First-principles data

Within r2SCAN+rVV10, Cu2GaSe2I [Cmc2_1, no. 36] is found to have a volume of 23.1 Å³/atom. MnO [P3, no. 143] was studied in r2SCAN+U, where its computed band gap equals 0.52 eV. In experiments on MnO (Fm-3m), the band gap is 3.9 eV.